Calculated properties

r2SCAN predicts that CrFeSb (F4̄3m) has a site moments (Cr) of 3.41 μB, a site moments (Fe) of -2.59 μB and a site moments (Sb) of -0.05 μB.
r2SCAN gives Ag₂NiMn₂S₆ (C2/m) a field gradient Vzz (Ag) of -19.8 ×10²¹ V/m², a field gradient's asymmetry (Ag) of 0.04, a field gradient Vzz (Ni) of -1.30 ×10²¹ V/m², a field gradient's asymmetry (Ni) of 0.83, a quadrupole coupling size (Ni) of 5.08 MHz and a highest NQR line (Ni) of 2.82 MHz.
r2SCAN predicts that Mg₂ZrRh₂ (Cmmm) has a states at the Fermi level per eV per atom of its element (Zr 4d) of 0.38 and a states at the Fermi level per eV per atom of its element (Rh 4d) of 0.42.
r²SCAN+U gives Ba₂MnO₄ (Pnma) an elastic constant (C11) of 157 GPa, an elastic constant (C12) of 45.7 GPa, an elastic constant (C13) of 57.1 GPa, an elastic constant (C22) of 122 GPa, an elastic constant (C23) of 49.3 GPa and an elastic constant (C33) of 80.5 GPa.
r2SCAN predicts that Ca₃Ag₄In₇ (C2/m) has a states at the Fermi level of 0.38 per eV per atom.
r²SCAN+rVV10 predicts that Rb₂CdSnBr₆ (R3̄) has an energy above hull of 39 meV/atom, a cohesive energy of 2.90 eV/atom, a density of 4.26 g/cm³ and a formation energy with spin-orbit coupling of -1.354 eV/atom.
r2SCAN predicts that Rb₂Ce(BO₃)₂ (R3̄m) has a nearest neighbours (B–O) of 1.38 Å, a nearest neighbours (Ce–O) of 2.25 Å and a nearest neighbours (Rb–O) of 2.95 Å.
r²SCAN+U shifted to the HSE06 gap gives rhombohedral double perovskite lanthanum nickel manganite a refractive index at 589 nm (across c) of 2.55 and a refractive index at 589 nm (along c) of 2.50.
r²SCAN + spin-orbit coupling gives Cs2LiCuH4 (Fddd) a valence spin splitting of 0.00 meV, a valence spin splitting coefficient α of 0.00 eV Å, a conduction spin splitting of 0.00 meV and a conduction spin splitting coefficient α of 0.00 eV Å.
HSE06 predicts that lithium orthotantalate (Li₃TaO₄) (P2/c) has a calculated band gap of 6.13 eV. As measured, Li3TaO4 (alloy, Fm-3m) has a band gap of 4.65 eV.
r²SCAN+rVV10 gives Hg₂CdF₈ (P1̄) an electron mass (at 5° from b) of 1.8 m_e, an electron mass (at 13° from c) of 5.8 m_e and an electron mass (at 4° from the normal to the bc plane) of 29 m_e.
r²SCAN+rVV10 gives Pd₃V₄Te₁₆ (C2/m) a mean Bader charge (Pd) of -0.22 e, a mean Bader charge (V) of 1.14 e and a mean Bader charge (Te) of -0.24 e.
r²SCAN+U+rVV10 gives LiTl₂TiBr₆ (C2/m) an electron density of states mass of 4.8 m_e, an effective density of conduction states at 300 K of 2.7e+20 per cm³, a distance to the next conduction band of its spin of 0.06 eV, a hole mass of 4.0 m_e, a hole density of states mass of 3.5 m_e and an effective density of valence states at 300 K of 1.6e+20 per cm³.
r2SCAN gives IrGa2Al6 (P-62m) a states at Fermi level with spin-orbit coupling of 0.26 per eV per atom.
r2SCAN predicts that MoPdAu (I4mm) has a colour CIELAB (L*) of 80, a colour CIELAB (a*) of 8, a colour CIELAB (b*) of 1 and a colour CIELAB (C*) of 8.
r2SCAN gives SrRh2Sb2 (I4/mmm) a field gradient Vzz (Sb) of 16.1 ×10²¹ V/m², a field gradient's asymmetry (Sb) of 0.00, a quadrupole coupling size (Sb) of 212 MHz and a highest NQR line (Sb) of 63.5 MHz.